Simulation summary

Calculations on KBiO$_3$ (potassium bismuthate) in #221 (using the KNbO$_3$ cell parameters) with MACE-MPA-0 (machine-learned potential) yield a bulk modulus K of 203 GPa.
With r2SCAN meta-GGA, we obtain for beta-HGaO$_2$ a static k value of 11.9.
With DFT (PBEsol), we obtain for the zinc rhenium sulfide ZnReS$_4$ in #10 a cell volume per atom of 16.5 A^3/atom.
Calculations on TaCrCN in Pmm2 with DFT (PBE) yield an E$_{form}$ of -0.44 eV atom⁻¹.
With LDA (VWN), we obtain for intermetallic Zr$_2$PtCu in #123 a N(E) within ~0.2 eV of E$_F$ of 0.977 states/eV per atom.
Experimentally, AlSrGeH (P3m1) has a highest zone-centre phonon of 1220 cm⁻¹ (powder, FT-IR absorption in a KBr pellet). Calculations on AlSrGeH in #156 with PET-MAD-S 1.6 (machine-learned potential) (remark: without LO-TO splitting) yield an ω$_{max}$(Γ) of 1277 1/cm.
With DFT (PBEsol), we obtain for the magnesium zinc oxide Mg$_2$Zn$_3$O$_5$ in #160 ((0001) plane strained biaxially by +2.4%, remaining dimensions unchanged) a mean distance to the closest neighbouring atom of 1.997 angstrom, a distance from oxygen to the closest atom in its first coordination shell of 1.991 angstrom and a d$_{max}$ from O to its first coordination shell of 2.013 angstrom.
Experiment gives TlInTe2 (I4/mcm) a volume of 32.28 Å³/atom (diffraction). With r2SCAN meta-GGA, we obtain for tetragonal thallium indium ditelluride in #140 a cell volume per atom of 34.1 A^3/atom.
With DFT (PBE), we obtain for the sodium mercury iodide Na$_2$HgI$_4$ in #82 ((001)-plane biaxial strain: -2%) a m$_e$* of 0.69 mₑ.
Calculations on B31 nickel monosilicide (under uniaxial strain of +1% in the [010] direction, other dimensions fixed) with GFN1-xTB (tight binding) (remark: doubtful: it relaxed to a cell whose proportions differ from the given one's by over 8%) yield an energy difference ΔE with respect to the unstrained lattice of 0.638 meV atom⁻¹ and a uniaxial stress (tension positive) of 1.018 GPa.
Calculations on TiMoSe2O2 in P-6m2 with DFT (PBE) (remark: doubtful: it includes the strain energy of another functional's geometry) yield an E$_{form}$ of -1.14 eV atom⁻¹.
With DFT (PBE), we obtain for ZrHfGe$_2$O$_8$ in #12 a distance from hafnium to the closest atom in its first coordination shell of 2.055 angstrom and a d$_{max}$ from Hf to its first coordination shell of 2.115 angstrom.
Calculations on the indium gallium aluminum nitride In$_3$GaAl$_2$N$_6$ in #156 (uniaxial strain ∥ [11-20]: +1.6%) with RPBE yield a calculated lowest direct bandgap of 0.492 eV.
Calculations on Ni4MnGeO8 in F-43m with PBE+U yield an E$_{form}$ of -1.52 eV atom⁻¹.
Calculations on AlGaNP in #160 (under 5 GPa pressure) with r2SCAN meta-GGA yield a lowest optical phonon frequency at Γ (imaginary shown as negative) of 127.7 1/cm.
With MACE-MPA-0 (machine-learned potential), we obtain for the tin cadmium oxide SnCdO$_2$ in #99 (remark: doubtful: it includes the strain energy of another functional's geometry) an E$_{form}$ of -1.11 eV atom⁻¹.